lithium strontium orthosilicate (Li$_{2}$SrSiO$_{4}$) (I$\bar{4}$2m)
functional: PBEsol
average volume per atom: 11.0 Å³/atom

AlCuNi$_{2}$ (Pmmm)
functional: r2SCAN+rVV10
average volume per atom: 11.2 Å³/atom

Bi$_{2}$In$_{4}$Sr (C2/m)
functional: WC
average volume per atom: 28.9 Å³/atom

Cu$_{2}$SSc$_{2}$Te$_{3}$ (C2), biaxially strained by +1.5% in the (100) plane
functional: LDA
average volume per atom: 22.0 Å³/atom

KMg$_{4}$Sb$_{3}$ (R$\bar{3}$m)
functional: PET-MAD-S 1.6 (machine-learned potential)
average volume per atom: 30.2 Å³/atom

Sc4Ti2MgZnN2 (I4/mmm)
functional: PBEsol
average volume per atom: 16.0 Å³/atom

VW (R$\bar{3}$m), superlattice with 4/4 periodicity
functional: r2SCAN
average volume per atom: 14.6 Å³/atom

Ga$_{2}$In$_{2}$S$_{3}$Se (P3m1), under 1.5 GPa pressure
functional: r2SCAN+D3(BJ)
average volume per atom: 23.6 Å³/atom

HfO$_{6}$PtSr$_{2}$ (C2/m), biaxially strained by -1.5% in the (001) plane
functional: PBEsol
average volume per atom: 12.6 Å³/atom

AgCl$_{6}$Na$_{2}$Rh (R3)
functional: PBEsol
average volume per atom: 24.6 Å³/atom

Ba2Zn4BiP3 (C222)
functional: r2SCAN
average volume per atom: 22.5 Å³/atom

AuGaLaZn$_{2}$ (F222)
functional: r2SCAN
average volume per atom: 20.1 Å³/atom

Co$_{4}$Fe (I4/m)
functional: r2SCAN
average volume per atom: 11.0 Å³/atom

Ag$_{2}$BaS$_{4}$Sn (I222), -1.2% uniaxial strain parallel to [010]
functional: PBEsol
average volume per atom: 24.1 Å³/atom
measured: unstrained Ag2BaS4Sn (I222): volume = 24.78 Å³/atom (diffraction)

Al$_{4}$AsPSb$_{2}$ (I$\bar{4}$2m)
functional: MACE-MPA-0 (machine-learned potential)
average volume per atom: 25.5 Å³/atom

GaPtV$_{6}$ (Pm$\bar{3}$)
functional: PBEsol
average volume per atom: 13.3 Å³/atom

wurtzite MgSe (P63mc), -1% biaxial strain in the (0001) plane
functional: LDA
average volume per atom: 25.6 Å³/atom

AsGa$_{4}$NP$_{2}$ (I$\bar{4}$2m)
functional: r2SCAN
average volume per atom: 18.1 Å³/atom

IrV$_{3}$Zr$_{2}$ (R$\bar{3}$m)
functional: PBEsol
average volume per atom: 16.1 Å³/atom

Ag$_{2}$Au$_{2}$SbSn (I4mm)
functional: SOGGA11
average volume per atom: 20.9 Å³/atom

magnesium carbodiimide (MgCN$_{2}$) (R$\bar{3}$m), biaxially strained by +1% in the (0001) plane
functional: r2SCAN
average volume per atom: 11.0 Å³/atom

niobium(II) oxide (NbO) (P$\bar{6}$m2)
functional: r2SCAN
average volume per atom: 11.2 Å³/atom
measured: NbO (Pm-3m): volume = 12.44 Å³/atom (diffraction)

ordered PbGe$_{0.5}$Si$_{0.5}$ (P3m1)
functional: r2SCAN
average volume per atom: 29.8 Å³/atom

AgScSeTe (R$\bar{3}$m), under 0.5 GPa pressure
functional: PBEsol
average volume per atom: 23.6 Å³/atom